First-principles data

compound; space group; case; functional; remark; highest-frequency Γ mode without LO–TO splitting [1/cm]; measured
rock-salt KCl; Fm-3m; -; DFT-PBEsol; without LO-TO splitting; 139; highest zone-centre phonon = 145.4 cm⁻¹
SrInAlGe2; P3m1, trigonal; -; DFT-HSE06; without LO-TO splitting; 270; -
CdI2-type SnSe2; -; +1.5% [11-20]/[1-100] shear strain; HSE06+D3; without LO-TO splitting; 259; -
InGeS; R-3m, rhombohedral; -; rVV10; without LO-TO splitting; 271; -
Al2InGaNSb3; Amm2, orthorhombic; -; vdW-DF2; without LO-TO splitting; 864; -
La4Pd2Zn2BC; I4/mmm, tetragonal; uniaxial [100] strain of +2.4%; DFT-PBEsol; without LO-TO splitting; 809; -
GdCuMnGe2; I-4m2, tetragonal; ε_biax = -3.6% in the (100) plane, all other strains zero; DFT-PBEsol; without LO-TO splitting; 303; -
V5Au; Cmmm, orthorhombic; -; SevenNet-l3i5 (machine-learned potential); without LO-TO splitting; 288; -
BaLaNi2Sb2; P-3m1, trigonal; -; DFT-PBEsol; without LO-TO splitting; 221; -
Ga2Al5P4Sb3; R3m, rhombohedral; +1.5% (11-20) biaxial strain; DFT-r2SCAN; without LO-TO splitting; 435; -
FrLiMgTeSe; C2221; -; DFT-r2SCAN; without LO-TO splitting; 376; -
Zn4SSe3; I-42m, tetragonal; uniaxial [001] strain of +1%; DFT-PBEsol; without LO-TO splitting; 297; -
BaCuAs; P-6m2, hexagonal; same cell size and shape as BaCuP; vdW-DF2; without LO-TO splitting; 178; -
NaLi2BiBr6; R3, rhombohedral; -; DFT-r2SCAN; without LO-TO splitting; 232; -
SrPb4Se2S3; Immm; -; DFT-PBEsol; without LO-TO splitting; 221; -
Mg2As2O7; C2/m, monoclinic; pressurized to 15 GPa; PET-OMat-S (machine-learned potential); without LO-TO splitting; 1047; Mg2As2O7 (C2/m) at ambient pressure: highest zone-centre phonon = 1006 cm⁻¹ (powder, highest infrared absorption maximum)
LaAuPd2; R3m, rhombohedral; -; DFT-r2SCAN; without LO-TO splitting; 189; -
SnZrCl6; R-3, rhombohedral; -; AM05; without LO-TO splitting; 319; -
Ba2LuO3F; P4/nmm, tetragonal; -; DFT-HSE06; without LO-TO splitting; 577; -
Zr2AgAl; P4/mmm, tetragonal; -; HISS; without LO-TO splitting; 305; -
In5AlAs6; P3m1, trigonal; uniaxial [1-100] strain of -0.75%; DFT-PBEsol; without LO-TO splitting; 344; -
In2Ga2BAs5; I-4m2, tetragonal; [110] axis strained by +4.5%, remaining dimensions unchanged; PET-OMAD-S (machine-learned potential); without LO-TO splitting; 502; -
MnNb2Rh3; P4/mmm, tetragonal; -; DFT-r2SCAN; "not the ground state; without LO-TO splitting"; 241; -
Pd3Au; I4/mmm, tetragonal; -; EAM (force field); without LO-TO splitting; 190; -